Simulation summary

Q: What does r²SCAN give for ZrTi2O3 (P-6)?
A: The atomic volume is 11 Å3/atom.

Q: What does r²SCAN give for SrGa2 (Imma)?
A: The atomic volume is 23 Å3/atom.

Q: What does r²SCAN+rVV10 give for Ba2HfWO7 (Ama2)?
A: The atomic volume is 14 Å3/atom.

Task: estimate the r²SCAN result for cation-ordered wurtzite Zn3WN4.
Answer: atomic volume 12 Å3/atom

Task: estimate the GGA-PBE result for SrInAl (Pnma).
Answer: atomic volume 28 Å3/atom

Q: What does r²SCAN give for Cs3NbO4 (I-42m) (ISPIN = 1)?
A: The atomic volume is 26 Å3/atom.

Q: What does r²SCAN+rVV10 give for KTlCl4 (I41/a)?
A: The atomic volume is 29 Å3/atom.
As measured, it has a volume of 30.33 Å³/atom (diffraction).

Task: estimate the r²SCAN+rVV10 result for Rb6ZnS4 (P63mc).
Answer: atomic volume 32 Å3/atom

Q: What does HSE give for CuZn2AlS4 (I-42m)?
A: The atomic volume is 19 Å3/atom.

Q: What does optB86b-vdW give for Li2HfN2 (P-3m1)?
A: The atomic volume is 10 Å3/atom.

Task: estimate the r²SCAN result for KAsS2 (C2/c).
Answer: atomic volume 29 Å3/atom

Task: estimate the r²SCAN result for TaNbRe2 (Fm-3m).
Answer: atomic volume 16 Å3/atom

Task: estimate the r²SCAN result for cesium tetrahydroaluminate (F-43m).
Answer: atomic volume 21 Å3/atom

Task: estimate the r²SCAN+rVV10 result for K2TeS2 (Imm2).
Answer: atomic volume 28 Å3/atom

Q: What does r²SCAN give for BaSrHf2O6 (Cmcm)?
A: The atomic volume is 14 Å3/atom.

Task: estimate the r²SCAN result for Hg7Sb2OF14 (P1).
Answer: atomic volume 20 Å3/atom

Task: estimate the r²SCAN result for LaGeH (Cmcm).
Answer: atomic volume 19 Å3/atom

Q: What does r²SCAN give for CaYHg2 (Fm-3m)?
A: The atomic volume is 26 Å3/atom.

Q: What does r²SCAN+D4 give for β-BiI (C2/m)?
A: The atomic volume is 41 Å3/atom.
As measured, BiI (C2/m) has a volume of 39.78 Å³/atom (diffraction).

Q: What does r²SCAN give for LiCuSb (P63mc)?
A: The atomic volume is 18 Å3/atom.

Task: estimate the r²SCAN result for Tc2Os7C (P-6m2).
Answer: atomic volume 13 Å3/atom

Q: What does r²SCAN+rVV10 give for Pb2InS2Cl (P3m1)?
A: The atomic volume is 28 Å3/atom.

Q: What does rev-vdW-DF2 give for alpha-hafnium nitride iodide?
A: The atomic volume is 24 Å3/atom.

Task: estimate the r²SCAN result for LiBeAs (P4/nmm).
Answer: atomic volume 14 Å3/atom
In experiments on LiBeAs (P4/nmm), the volume is 14.57 Å³/atom (diffraction).

Q: What does r²SCAN give for BaGaSbO (Cmcm)?
A: The atomic volume is 24 Å3/atom.

Q: What does r²SCAN+rVV10 give for Cd3Te2Br2 (P-4m2)?
A: The atomic volume is 33 Å3/atom.

Task: estimate the r²SCAN result for rutile hafnium dioxide.
Answer: atomic volume 13 Å3/atom
In experiments on HfO2 (P21/c), the volume is 11.53 Å³/atom (diffraction).

Q: What does r²SCAN give for Li2ZnSnTe4 (I-4)?
A: The atomic volume is 32 Å3/atom.

Q: What does r²SCAN give for iron(II) carbodiimide (P63/mmc)?
A: The atomic volume is 10 Å3/atom.
In the lab, it shows a volume of 10.87 Å³/atom (293 K, diffraction).

Task: estimate the r²SCAN result for Bi2Al4O9 (Pbam).
Answer: atomic volume 12 Å3/atom
As measured, Bi2Al4O9 (Pbam) has a volume of 11.87 Å³/atom (diffraction).

Q: What does r²SCAN+rVV10 give for tungsten dioxydifluoride (Fmm2)?
A: The atomic volume is 12 Å3/atom.

Q: What does r²SCAN give for SrLu2Pd3 (P4/mmm)?
A: The atomic volume is 22 Å3/atom.